We ran HSE06+D3 on ordered CdSe0.25S0.75 in Pmn2_1 and found that its average volume per atom is 25.3 Å^3/atom.
When SrNi4Zn8 in I4/mmm is calculated with r²SCAN, the mass per unit volume is 7.57 g/cc, the decomposition energy ΔEd (compound minus competing phases) is 38 meV/atom, the cohesion energy is 2.68 eV per atom and the D(EF) is 0.47 per eV per atom.
When the (101) surface of C2 Os1 Y2 in Pnma is calculated with r²SCAN, the work function φ is 3.27 eV.
We ran r²SCAN on Co4 Ga5 Mn1 in P4/mmm and found that its maximum local moment m_max is 3.18 Bohr magnetons, its magnetic polarization J is 0.00 T, its unsigned degree of spin polarisation at EF is 0.00 % and its magnetic energy difference ΔE = E_other − EFM (lowest-energy other order) is -8 meV per magnetic atom.
We ran r²SCAN on the (010) surface of Te5 Y2 in Cmcm and found that its ΔE_H* (r2SCAN) is 1.19 eV.
When Ge6 Ho1 Mn6 in P6/mmm is calculated with r²SCAN, the modulus of rigidity is 98 GPa and the Young's modulus E is 237 GPa.
We ran HSE06+D3 on Ge1 S2 in P2_1/c and found that its average volume per atom is 23.2 Å^3/atom. As measured, Ge1 S2 (I-42d) has a volume of 22.88 Å³/atom (diffraction).
We ran r²SCAN on O6 Sn2 Ti1 in Cmmm and found that its net spin moment is 0.00 μB/atom.
We ran HSE06 on Al1 Ga1 O3 in Pna2_1 and found that its calculated VBM–CBM gap is 5.45 eV. Measurements on Al1 Ga1 O3 (alloy, R-3c) find a band gap of 6.45 eV (film, XPS energy-loss onset).
When As4 Cu4 H1 Si4 Zr4 in P4mm (non-spin-polarized) is calculated with r²SCAN, the ΔEf is -0.56 eV per atom.
When the (30-31) surface of Ac1 Au4 Zn6 in P-6m2 is calculated with r²SCAN, the specific surface energy is 1.02 J/m2.
When Cu2ZnGeTeS3 in P1 is calculated with r2SCAN+rVV10, the flatness of the crystal's equilibrium form is 1.075.
When the (130) surface of C1 Ge1 Nb3 in Cmcm is calculated with r²SCAN, the CO adsorption energy using the regularized-restored SCAN (r²SCAN) functional is -1.873 eV.
When Cr2 Mg1 O4 in Cmcm is calculated with r2SCAN+U, the modulus of rigidity is 105 GPa and the Young's modulus E is 268 GPa.
We ran r2SCAN+rVV10 on Ge1 La3 Te2 in Immm and found that its crystal elongation from the Wulff construction is 1.1, its flatness of the crystal's equilibrium form is 1.046, its relative area of the most exposed facet family in the Wulff construction is 48 %, its mean specific surface energy of the Wulff polyhedron is 0.69 J/m2, its formation energy of a 5-nanometer particle is -1.441 eV per atom and its equilibrium morphology sphericity is 0.83.
When the (103) surface of Pd2 Sr1 Zn2 in I4/mmm is calculated with the study of adsorption in HSE06+D4 (starting from r2SCAN's structures), the energy of adsorption of hydrogen from D4-corrected HSE06 is -0.622 eV, the ΔE_ads(CO) at the HSE06-D4 level is -1.20 eV and the hydrogen adsorption energy minus CO adsorption energy from HSE06 with the D4 dispersion correction is 0.57 eV.